Calculated properties

Compound	Space group	Case	expt.	Method	Remark	Result
NbMoS$_4$	Cm, #8	nanosheet, 1L	-	r²SCAN+rVV10	doubtful: it includes the strain energy of another functional's geometry	formation energy -1.08 eV/atom
SnSiGe$_2$	Fmm2, #42	(010) surface plane, 4.9-Å-thick slab passivated with hydrogen	-	PBEsol	-	ionization potential 4.97 eV
Hf2ZrSe6	P-31m	sheet, 1 layer	-	LDA	-	ionization potential 5.69 eV
marcasite-type ruthenium diarsenide	-	(100) surface plane, t$_{film}$ = 5.5 Å	bulk RuAs2 (Pnnm): band gap 0.8 eV	PBE	-	computed band gap 0.00 eV
Co$_3$Al$_4$	Cm, #8	(010) surface plane, t$_{film}$ = 4.1 Å	-	LDA	doubtful: it includes the strain energy of another functional's geometry	surface energy 2.52 J/m2
ZrTe$_2$ (zirconium ditelluride)	P$\bar{3}$m1, #164	nanosheet, thickness of 4 layers	-	PBE+D3(BJ)	-	cleavage energy 0.62 J/m2
ScNbCo$_2$Sb$_2$	R3m, #160	-	-	LDA	-	lattice constant a 4.170 Å; lattice constant c 20.39 Å; density 8.098 g/cm³; mean distance to the nearest neighbour 2.501 Å; shortest distance between two atoms 2.421 Å
Mo$_4$SSe$_7$	P3m1, #156	neutral interstitial H (H$_{\mathrm{i}}$), 36-atom cell, μ$_i$ = μ$_i$(pure element)	-	PET-OMat-S+D3(BJ) (machine-learned potential)	-	formation energy 0.43 eV
Ni2Cu2Al3	C2/m	-	-	PBE	-	density of states within about 0.2 eV of the Fermi level 0.395 states/eV per atom
CdZnSe$_2$	P3m1, #156	(11$\bar{2}$0) surface plane, t$_{film}$ = 8.2 Å	-	PBEsol+D3(BJ)	-	ionization potential 5.84 eV
MnO	R-3m	-	ordered moment 4.7 μB (NaCl type, rhombohedrally distorted, for Mn); MnO (Fm-3m): band gap 4.1 eV (powder, O K-edge x-ray emission and absorption)	HSE06	-	computed widest gap near the Fermi level 2.903 eV; computed gap between filled and empty levels 2.903 eV; largest spin moment on one atom 4.255 μB
YScAlN$_3$	P3m1, #156	-	-	PBE	doubtful: it includes the strain energy of another functional's geometry	formation energy -1.66 eV/atom